Simulation summary

formula & symmetry & case & method & remark & V/N [Å^3/atom] & measured \\
\hline
ordered Sn$_{0.5}$Ge$_{0.5}$O$_2$ & Cmmm & +1% (001) biaxial strain & rigid-ion Morse (force field) & - & 10.8 & - \\
Ba2SnTiO6 & P4/mmm & at 2 GPa & r²SCAN & - & 13.3 & - \\
gamma-Ge$_3$N$_4$ & - & - & GGA-PBE & - & 10.3 & - \\
ordered AsTa$_{0.5}$Nb$_{0.5}$O$_4$ & Pm & - & GGA-PBEsol & - & 12.7 & - \\
CoAl$_7$ & P2/m & -1.5% (001) biaxial strain & PET-OMAD-S (machine-learned potential) & - & 14.6 & - \\
SrAl$_4$O$_7$ & C2/c & under uniaxial strain of -3.6% in the [100] direction & CHGNet 0.3.0 (machine-learned potential) & - & 13.3 & unstrained SrAl4O7 (C2/c): volume = 13.03 Å³/atom (diffraction) \\
TaVSi$_4$ & P2 & -1% (100) biaxial strain & DFT-LDA & - & 13.0 & - \\
SnGe$_7$Si$_4$ & P3m1 & - & GGA-PBEsol & - & 22.8 & - \\
ordered W$_{0.6}$Mo$_{0.4}$N & P-6m2 & under uniaxial strain of +1.6% in the [11-20] direction & PET-MAD-S 1.6 (machine-learned potential) & - & 10.2 & - \\
Ni$_3$Cu$_3$Sn$_2$ & Pmm2 & - & PET-OMat-S (machine-learned potential) & - & 13.6 & - \\
RbMnPbF7 & Cmcm & - & PBE+U & - & 16.4 & - \\
CdMnTe2 & P4/mmm & - & GGA-PBEsol & not the ground state & 25.0 & - \\
anatase-type IrO$_2$ & - & - & GGA-PBEsol & - & 12.0 & IrO2 (P42/mnm): volume = 10.68 Å³/atom (diffraction) \\
Rh & Fm-3m & - & SCAN & - & 13.8 & volume = 13.75 Å³/atom (diffraction) \\
Sc3NO3 & R-3m & - & DFT-LDA & - & 12.0 & - \\
Ca$_2$TiVO$_6$ & P4/mmm & 1.5 GPa & GGA-PBEsol & - & 10.9 & - \\
YGaN$_2$ & P3m1 & - & PET-MAD-S 1.6 (machine-learned potential) & - & 14.9 & - \\
PtNi$_2$Al$_3$ & Fmm2 & under uniaxial strain of -1.2% in the [100] direction & r²SCAN & - & 13.3 & - \\
Hf$_2$S$_3$O & P2$_1$ & -2.4% (001) biaxial strain & GGA-PBE & - & 18.6 & - \\
K$_4$PbO$_4$ & P-1 & 1 GPa & GGA-PBEsol & - & 19.9 & K4PbO4 (P-1) at ambient pressure: volume = 20.79 Å³/atom (diffraction) \\
ordered In$_{0.5}$Al$_{0.5}$N & P4/mmm & - & PET-OMat-S (machine-learned potential) & - & 11.0 & - \\
Ti2SiGe & Pmmm & at 5 GPa & GGA-PBE & - & 14.8 & - \\
AlCu & P-1 & under uniaxial strain of -1% in the [001] direction & EAM (force field) & - & 13.4 & unstrained AlCu (C2/m): volume = 14.03 Å³/atom (diffraction) \\
ordered W$_{0.5}$Mo$_{0.5}$S$_2$ & P-6m2 & under uniaxial strain of +3.6% in the [0001] direction & PET-OMat-S+D3(BJ) (machine-learned potential) & - & 18.1 & - \\